Simulation summary

Formula & Space group & Case & expt. & Method & Cell volume per atom [A^3/atom] \\
\hline
cubic TiS$_2$ & - & - & TiS2 (C2/m): volume 39.12 Å³/atom (diffraction) & PET-OMat-S (machine-learned potential) & 19.8 \\
Ga$_3$InPSb$_3$ & P3m1 & under uniaxial strain of -1% in the [1-100] direction & - & PET-OMAD-S (machine-learned potential) & 27.6 \\